{"formula": "Cu6Sn5", "sg": "C2/c", "xc": "r²SCAN", "volume [Å³/atom]": 17.7, "measured": "volume = 17.78 Å³/atom (diffraction)"}
{"formula": "zinc(II) oxide", "sg": "F-43m", "xc": "PET-OMat-S+D3(BJ) (machine-learned potential)", "volume [Å³/atom]": 12.1, "measured": "ZnO (P63mc): volume = 11.90 Å³/atom (293 K, diffraction)"}